DFT results

MgZn5Se6 (magnesium zinc selenide) in P3m1 was studied in GLLB-SC, where its orientationally averaged effective hole mass (harmonic average) equals 0.377 m_0.
Mo2WNbSi2Ge6 in Imm2 was studied in LDA (remark: doubtful: it includes the strain energy of another functional's geometry), where its formation enthalpy equals -0.3 eV/atom.
Ca4Sn3O10 (calcium tin oxide) in I4/mmm was studied in rigid-ion Morse (force field), where its volume equals 13 Å3/atom.
AgSn4 in Ccce was studied in HSE06, where its formation enthalpy equals 0.1 eV/atom.
Within PBEsol, the Fe-Co-Ni compound FeCo2Ni in I-4m2 (under biaxial strain of +0.8% in the (001) plane) is found to have a net magnetic moment μ of 1.6 μ_B/atom.
Within optPBE-vdW, ZrNiGe (zirconium nickel germanide) in P4/nmm (pressurized to 10 GPa) is found to have a calculated energy gap of 0.0 eV.
Within PBEsol, Li2US3 (lithium uranium sulfide) in C2/m is found to have a calculated energy gap of 0.0 eV.
Within HISS, Ba2WTiO6 (barium tungsten titanium oxide) in Fm-3m (in the Sr2WTiO6 lattice) is found to have a calculated energy gap of 0.0 eV.
D022 NbPd3 in I4/mmm (+1.2% biaxial strain in the (001) plane) was studied in r2SCAN, where its out-of-plane strain normal to (001) equals -1.305 %.
Within PET-OMat-S (machine-learned potential), LuRhH6 (lutetium rhodium hydride) in R-3m (remark: without LO-TO splitting) is found to have a highest-frequency Γ mode without LO–TO splitting of 2033 cm⁻¹.
the Ti-Nb-Co-Cu compound TiNb3Co7Cu in R3m (ε_[11-20] = -4.5%, uniaxial) was studied in r2SCAN, where its calculated energy gap equals 0.0 eV.
BaMn2PSb in I4mm (spins alternating (110) planes) was studied in r2SCAN (remark: doubtful: it includes the strain energy of another functional's geometry), where its energy relative to the FM-initialized state equals -128.0 meV per Mn atom.
Hg9ZnMg2S6Te6 in Cm was studied in HSE06 (remark: doubtful: it includes the strain energy of another functional's geometry), where its formation enthalpy equals -0.4 eV/atom.
SrTiF6 in R-3m was studied in MACE-MPA-0 (machine-learned potential), where its lowest zone-centre optic mode frequency (negative when imaginary) equals -35.09 cm⁻¹.
Within DD-RSH-CAM, MgC2 (magnesium carbide) in P42/mnm (under biaxial strain of -0.8% in the (001) plane) is found to have a calculated Eg^dir of 4.813 eV and a median energy of optical excitations of 8.860 eV.
Within PBEsol, SrC2 in C2/m is found to have a volume of 19 Å3/atom. In the lab, SrC2 (I4/mmm) shows a volume of 19.09 Å³/atom (diffraction).
Within rev-vdW-DF2, LuInTe3 (lutetium indium telluride) in Cmc21 is found to have a calculated Eg^dir of 0.600 eV.
Rb2CdSnTe4 (rubidium cadmium tin telluride) in I-42m was studied in HSE06, where its volume equals 38 Å3/atom.
the La-Co-Ni-Ga compound LaCoNiGa5 in C2/c was studied in HSE12, where its calculated energy gap equals 0.0 eV.
Ti6CrSb2 (titanium chromium antimonide) in Amm2 (pressurized to 3 GPa) was studied in PBEsol (remark: doubtful: the average over energy may be far from the value at the Fermi level itself, and can even change the other way), where its density of states N(E) averaged over approximately EF ± 0.2 eV equals 1.086 states/eV per atom.
Within HSE06, PuSbTe in P4/nmm is found to have a density of states N(E) averaged over approximately EF ± 0.2 eV of 0.120 states/eV per atom, a spin polarisation near the Fermi level of -27.96 % and a highest spin magnetic moment among all atomic sites of 5.010 μ_B.
BaB2O4 in R3c (-2% uniaxial strain along [0001]) was studied in PBEsol, where its lowest zone-centre optic mode frequency (negative when imaginary) equals 59.32 cm⁻¹, its average electronic part of the relative permittivity equals 2.908, its static refractive index n(0) averaged over directions equals 1.705 and its birefringence n∥ − n⊥ relative to the optic axis equals -0.133. As measured, unstrained BaB2O4 (R3c) has a refractive index of 1.67 (single crystal). As measured, unstrained BaB2O4 (beta, R3c) has a size of the birefringence of 0.118.
Sr2UCu2S5 (strontium uranium copper sulfide) in C2/m (ε_[001] = +1%, uniaxial) was studied in HISS, where its highest spin magnetic moment among all atomic sites equals 1.879 μ_B.
MgTi2O4 (magnesium titanium oxide) in Cmcm (under biaxial strain of +1.5% in the (001) plane) was studied in GFN1-xTB (tight binding), where its volume equals 9 Å3/atom.
Within PET-MAD-S 1.6 (machine-learned potential), VCo3 in Pm-3m (+1% biaxial strain in the (111) plane) is found to have an energy difference ΔE with respect to the unstrained lattice of 3.469 meV/atom and an average in-plane stress (σxx + σyy)/2 (tensile > 0) of 5.188 GPa.
Sn4Se3SC4N4F4 in Pm (under biaxial strain of +0.75% in the (001) plane) was studied in r2SCAN+rVV10, where its maximum first-shell bond length around fluorine equals 2.564 Å and its out-of-plane strain normal to (001) equals -1.106 %.
Within PBEsol, the Co-Ag compound Co4Ag3 in I4/mmm is found to have a volume of 13 Å3/atom.
ZnAc2O4 in I4/mmm (-1% biaxial strain in the (001) plane) was studied in AK13, where its me* equals 0.61 m_0.
Li6PO5Br in F-43m was studied in HSE06, where its calculated Eg^dir equals 7.101 eV.
the W-Ru compound WRu in Pm-3m (in the TiRu lattice) was studied in SCAN, where its net magnetic moment μ equals 0.4 μ_B/atom.
Within rMS-RPBEl, ordered Sn0.5Si0.5As in I-42d is found to have a density of states N(E) averaged over approximately EF ± 0.2 eV of 0.082 states/eV per atom.
LaBiO4 in C2/c (+1% uniaxial strain along [010]) was studied in r2SCAN, where its calculated Eg^dir equals 1.430 eV.